Calculated properties

* ThAl2 [P6/mmm]: DFT (r2SCAN) formation energy -0.50 eV per atom [experimental value: formation enthalpy = -140 kJ/mol, or -0.485 eV/atom (298 K, direct synthesis calorimetry)]
* SnHg<sub>2</sub>SiP<sub>4</sub> [I-4]: DD-r2SCANH with spin-orbit coupling excess of the least direct gap over the band gap by DD-r2SCANH 0.00 eV